Lu4ScTl5 (space group P4/mmm) was studied in LDA (VWN), where its N(E) within ~0.2 eV of E_F equals 0.865 states/eV per atom.
FeCo2Ni (space group I-4m2) (+1.6% (001) biaxial strain, out-of-plane dimension fixed) was studied in DFT (PBEsol), where its N(E) within ~0.2 eV of E_F equals 0.845 states/eV per atom, its mean Fermi velocity ⟨v_F⟩ equals 3.246 10⁵ m/s, its electron spin polarization in an energy window around E_F equals -59.82 %, its largest single-site spin moment (m_max) equals 2.596 μ_B, its MAE (positive for easy axis) equals 0.027 meV atom⁻¹ and its magneto-crystalline anisotropy energy (MAE) per volume (positive values favour an easy axis) equals 0.394 MJ/m³.
Within r2SCAN meta-GGA, V5Pd (space group P4/mmm) is found to have a N(E) within ~0.2 eV of E_F of 1.028 states/eV per atom.
Cd2NiO3 (space group P-3m1) was studied in r2SCAN meta-GGA, where its N(E) within ~0.2 eV of E_F equals 0.066 states/eV per atom, its electron spin polarization in an energy window around E_F equals 85.39 % and its largest single-site spin moment (m_max) equals 1.611 μ_B.
Within r2SCAN meta-GGA, SnInO4 (space group I-4m2) (biaxially strained by -3.6% in the (110) plane) is found to have a N(E) within ~0.2 eV of E_F of 1.083 states/eV per atom, an energy relative to the unstrained structure of 11.81 meV atom⁻¹ and an average in-plane normal stress (+ tensile, − compressive) of -3.542 GPa.
Within r2SCAN meta-GGA, Pt3Au3NiSn (space group Amm2) (on the lattice of Pd3Pt3NiSn) is found to have a N(E) within ~0.2 eV of E_F of 0.570 states/eV per atom, an electron spin polarization in an energy window around E_F of -57.43 % and a largest single-site spin moment (m_max) of 0.657 μ_B.
MgGeSi2N4 (space group I-4) was studied in DFT-LDA, where its N(E) within ~0.2 eV of E_F equals 0.078 states/eV per atom.
TiNb5Al2 (space group P-4m2) was studied in AM05, where its N(E) within ~0.2 eV of E_F equals 1.534 states/eV per atom.
rock-salt scandium phosphide (space group Fm-3m) was studied in SOGGA, where its N(E) within ~0.2 eV of E_F equals 0.134 states/eV per atom and its energy relative to the NiAs-type phase equals -131.0 meV atom⁻¹.
Within r2SCAN meta-GGA, TaV2C2 (space group Immm) (on the lattice of ZrV2C2) is found to have a N(E) within ~0.2 eV of E_F of 0.457 states/eV per atom.
Within LDA (VWN), Ti2Co (space group I4/mcm) is found to have a N(E) within ~0.2 eV of E_F of 1.312 states/eV per atom.
rock-salt mercury selenide (under 6 GPa) was studied in mBEEF, where its N(E) within ~0.2 eV of E_F equals 0.471 states/eV per atom and its mean Fermi velocity ⟨v_F⟩ equals 7.124 10⁵ m/s.
ordered Hf0.5Zr0.5Si (space group P4/mmm) was studied in SCAN, where its N(E) within ~0.2 eV of E_F equals 0.223 states/eV per atom and its mean Fermi velocity ⟨v_F⟩ equals 4.110 10⁵ m/s.
Within SOGGA, PdNiInSn (space group P4mm) (-2.4% uniaxial strain along [001]) is found to have a N(E) within ~0.2 eV of E_F of 0.367 states/eV per atom, a mean Fermi velocity ⟨v_F⟩ of 6.649 10⁵ m/s, an energy relative to the unstrained structure of 5.547 meV atom⁻¹ and a uniaxial stress (+ tensile, − compressive) of -4.276 GPa.
Ni3InSnS2 (space group R-3m) (biaxially strained by +1.5% in the (0001) plane) was studied in r2SCAN+SOC, where its N(E) within ~0.2 eV of E_F equals 0.455 states/eV per atom, its energy relative to the unstrained structure equals 3.284 meV atom⁻¹ and its average in-plane normal stress (+ tensile, − compressive) equals 2.105 GPa.
NbHf2SiC4 (space group P3m1) was studied in DFT-LDA, where its N(E) within ~0.2 eV of E_F equals 0.412 states/eV per atom.
Within HSE06 hybrid DFT, TiNi6Ga (space group P4/mmm) is found to have a N(E) within ~0.2 eV of E_F of 0.480 states/eV per atom.
Within PBEsol+SOC, PrCuAl3 (space group I4mm) is found to have a N(E) within ~0.2 eV of E_F of 2.029 states/eV per atom, a largest single-site spin moment (m_max) of 1.858 μ_B and a largest magnitude of the atomic orbital moment μ_L of 1.957 μ_B.
Within vdW-DF2, TiCoGa2 (space group Cmcm) (fixed ZrCoGa2 cell) is found to have a N(E) within ~0.2 eV of E_F of 0.702 states/eV per atom.
Experiment gives CrGa2Sb2 (orthorhombic Iba2) an ordered moment of 1.5 μB (ceramic, for Cr, SQUID magnetometry). CrGa2Sb2 (space group Ibam) was studied in DFT (PBEsol), where its N(E) within ~0.2 eV of E_F equals 0.205 states/eV per atom, its electron spin polarization in an energy window around E_F equals -1.74 % and its largest single-site spin moment (m_max) equals 1.926 μ_B.
Within r2SCAN meta-GGA, Ti3NbCoAl5 (space group P4mm) (-1% uniaxial strain along [001]) is found to have a N(E) within ~0.2 eV of E_F of 0.690 states/eV per atom.
Ru4Ir3RhCo2 (space group C2) was studied in rMS-RPBEl, where its N(E) within ~0.2 eV of E_F equals 0.897 states/eV per atom, its electron spin polarization in an energy window around E_F equals -1.82 % and its largest single-site spin moment (m_max) equals 1.226 μ_B.
TiSn2Te6 (space group R-3) was studied in HSE06+D3(BJ), where its N(E) within ~0.2 eV of E_F equals 0.506 states/eV per atom.
Pt2NiAl4 (space group R-3m) was studied in vdW-DF3-opt2, where its N(E) within ~0.2 eV of E_F equals 0.406 states/eV per atom.
Ge3SiC (space group Cm) was studied in MS-B86bl, where its N(E) within ~0.2 eV of E_F equals 0.032 states/eV per atom.
Within AM05, HfScLiCuSn4 (space group Pmm2) is found to have a N(E) within ~0.2 eV of E_F of 0.499 states/eV per atom.
Within PBEsol+SOC, Pt2Si3 (space group P-3m1) is found to have a N(E) within ~0.2 eV of E_F of 0.428 states/eV per atom.
TaPt2Pd (space group Pmmn) (biaxially strained by +0.8% in the (001) plane) was studied in MS-B86bl, where its N(E) within ~0.2 eV of E_F equals 0.450 states/eV per atom.
RuO2 (ruthenium dioxide) (space group C2/m) (+1% (001) biaxial strain, out-of-plane dimension fixed) was studied in r2SCAN meta-GGA, where its N(E) within ~0.2 eV of E_F equals 0.516 states/eV per atom, its energy relative to the unstrained structure equals 3.379 meV atom⁻¹ and its average in-plane normal stress (+ tensile, − compressive) equals 5.234 GPa.
HfMoN2 (space group P-6m2) (-2.25% (10-10) biaxial strain, out-of-plane dimension fixed) was studied in DFT (PBEsol), where its N(E) within ~0.2 eV of E_F equals 0.348 states/eV per atom, its energy relative to the unstrained structure equals 27.02 meV atom⁻¹ and its average in-plane normal stress (+ tensile, − compressive) equals -18.13 GPa.
Within r2SCAN meta-GGA, RbSmO2 (space group R-3m) (+1.5% uniaxial strain along [0001]) is found to have a N(E) within ~0.2 eV of E_F of 1.322 states/eV per atom, a mean Fermi velocity ⟨v_F⟩ of 0.242 10⁵ m/s, an electron spin polarization in an energy window around E_F of 100 % and a largest single-site spin moment (m_max) of 4.881 μ_B.
Within AM05, Nb3Co (space group P4/mmm) is found to have a N(E) within ~0.2 eV of E_F of 0.920 states/eV per atom, a mean Fermi velocity ⟨v_F⟩ of 3.637 10⁵ m/s, an electron spin polarization in an energy window around E_F of 11.78 % and a largest single-site spin moment (m_max) of 0.872 μ_B.